When chalcopyrite MgSiP2 in I-42d is calculated with r2SCAN, the average ε_∞ is 7.715 and the n_avg (long-wavelength limit, mean over directions) is 2.777. When it is measured, the electronic permittivity is 7.622 (single crystal, along c, ellipsometry).